Task: estimate the DFT (PBEsol) result for HfSnO4 (I41/amd).
Answer: enthalpy of formation -2.39 eV atom⁻¹

Q: What does DFT (PBEsol) give for cubic Li3Sb (+1% (001) biaxial strain)?
A: The calculated electronic band gap is 0.64 eV.
In experiments on unstrained Li3Sb (β, Fm-3m), the band gap is 1.25 eV.

Task: estimate the DFT-LDA result for PtPd2Cd (P4/mmm) (at the lattice parameters of PtPd2In).
Answer: DOS near EF (about ±0.2 eV) 0.886 states/eV per atom and average vF 3.668 10⁵ m/s

Q: What does DFT (r2SCAN) give for rhombohedral Bi (R-3m) (uniaxially strained by +3% along [1-100], zero transverse strain)?
A: The DOS near EF (about ±0.2 eV) is 0.084 states/eV per atom, the energy difference ΔE with respect to the unstrained lattice is 6.714 meV per atom and the applied uniaxial stress (σ > 0 for tension) is 1.912 GPa.

Task: estimate the DFT (r2SCAN) result for SrCa3Pt4Ga2 (C2).
Answer: DOS near EF (about ±0.4 eV) 0.404 states/eV per atom, highest phonon frequency at q = 0 for the cell used in the calculation 226.1 cm-1 and E_mix (ref. Ca2Pt2Ga and Sr2Pt2Ga, both Immm) 8.652 meV per atom

Q: What does rVV10 give for Sc3InO4Cl2Br2 (Fmm2)?
A: The calculated electronic band gap is 2.28 eV.

Task: estimate the DFT (r2SCAN) result for GaBPSb (I212121) (remark: without LO-TO splitting).
Answer: highest-frequency Γ mode without LO–TO splitting 610 cm-1

Q: What does DFT (PBEsol) give for Ga3Al2P3Sb2 (Imm2) (-3% (001) biaxial strain)?
A: The energy difference ΔE with respect to the unstrained lattice is 15.41 meV per atom and the average of the two in-plane principal stresses (tension taken as positive) is -3.670 GPa.

Task: estimate the DFT (r2SCAN) result for BaCu2GeS4 (P3121) (+0.8% (0001) biaxial strain).
Answer: min. optical phonon freq. at Γ (imag. as negative) 48.01 cm-1, mean electronic dielectric constant ε∞ 7.037 and direction-averaged n(0) 2.653

Task: estimate the WC result for LiYS2 (I41/amd).
Answer: min. optical phonon freq. at Γ (imag. as negative) 106.4 cm-1

Task: estimate the OFR2 result for ordered Hf0.5Zr0.5Se2 (C2/m).
Answer: calculated electronic band gap 0.54 eV

Task: estimate the B3PW91 result for CsTlSnF6 (P312).
Answer: calculated electronic band gap 6.61 eV

Q: What does hybrid DFT (HSE06) give for WGaAl2 (I4/mmm)?
A: The min. optical phonon freq. at Γ (imag. as negative) is 137.5 cm-1.

Task: estimate the PBEsol+DMFT result for Ta2V2C3 (R3m).
Answer: maximum PM-phase persistent d-shell moment 0.153 μB, maximum instantaneous local moment of a d shell 1.760 μB and m*/m_band 1.148

Task: estimate the DFT (r2SCAN) result for InGaZnO4 (R3m) (-3% (0001) biaxial strain).
Answer: energy difference ΔE with respect to the unstrained lattice 21.67 meV per atom and average of the two in-plane principal stresses (tension taken as positive) -10.26 GPa

Task: estimate the hybrid DFT (HSE06) result for Cs2Hg3Ti2S8 (P-1).
Answer: min. optical phonon freq. at Γ (imag. as negative) 20.18 cm-1

Q: What does WC give for YRh3Al2 (P6/mmm)?
A: The calculated electronic band gap is 0.00 eV.

Q: What does DFT (PBEsol) give for TiNbAu (P4/nmm) (+0.8% [100] uniaxial strain)?
A: The min. optical phonon freq. at Γ (imag. as negative) is 82.34 cm-1.

Task: estimate the MN15-L result for MgZrIrCo (F-43m) (-1.5% biaxial strain in the (110) plane).
Answer: DOS near EF (about ±0.2 eV) 0.312 states/eV per atom and average vF 3.581 10⁵ m/s

Q: What does DFT (PBEsol) give for Ba2Lu2Ag2SeS5 (Cm) (remark: without LO-TO splitting)?
A: The highest-frequency Γ mode without LO–TO splitting is 280 cm-1.

Q: What does HISS+SOC give for KRbAl2Te4 (P2/m)?
A: The calculated electronic band gap is 2.69 eV.

Task: estimate the AM05 result for BaAuAs (P63/mmc).
Answer: mean atomic volume 26.7 Å³/atom

Task: estimate the DFT (PBEsol) result for HfTiB4 (P6/mmm).
Answer: enthalpy of formation -1.09 eV atom⁻¹

Q: What does DFT (r2SCAN) give for ScInGa2N4 (P3m1) (at p = 4.5 GPa) (remark: without LO-TO splitting)?
A: The highest-frequency Γ mode without LO–TO splitting is 717 cm-1.

Task: estimate the N12 result for Ca2CuAuZn4Sn2 (Amm2) (remark: doubtful: it relaxed to a cell whose proportions differ from the given one's by over 8%).
Answer: DOS near EF (about ±0.4 eV) 0.426 states/eV per atom and E_mix (ref. CaAuZn2Sn and CaCuZn2Sn, both I4mm) 1.327 meV per atom

Task: estimate the SevenNet-0 (machine-learned potential) result for CdGa2O4 (P-42m) (+1.2% (001) biaxial strain).
Answer: mean atomic volume 14.8 Å³/atom

Q: What does hybrid DFT (HSE06) give for open-framework Si (Si24) (-1.6% [010] uniaxial strain)?
A: The mean atomic volume is 21.4 Å³/atom.
When unstrained Si (Fd-3m) is measured, the volume is 20.02 Å³/atom (diffraction).

Q: What does DFT (PBEsol) give for Ge3Si7 (Imm2)?
A: The polycrystalline longitudinal elastic wave velocity vl is 7.039 km s⁻¹, the transverse sound velocity vt of the polycrystalline aggregate is 4.202 km s⁻¹ and the Debye temperature ΘD from the average sound velocity is 503.7 K.

Task: estimate the vdW-DF-cx result for ZrP2O6F2 (P-3m1).
Answer: min. optical phonon freq. at Γ (imag. as negative) -31.53 cm-1

Task: estimate the LDA (VWN) result for Ga2AlNP2 (I-4m2) (-1.2% (001) biaxial strain).
Answer: calculated electronic band gap 0.51 eV

Q: What does PET-MAD-S 1.6 (machine-learned potential) give for Pb4CdTe3Se2 (C2/m) (remark: doubtful: the cell and its end members may not have kept one structure)?
A: The E_mix (ref. Pb4CdTe5 and Pb4CdSe5, both I4/m) is 15.99 meV per atom.

Q: What does DFT-LDA give for TiRu3 (P63/mmc) (remark: doubtful: it includes the strain energy of another functional's geometry)?
A: The enthalpy of formation is -0.19 eV atom⁻¹.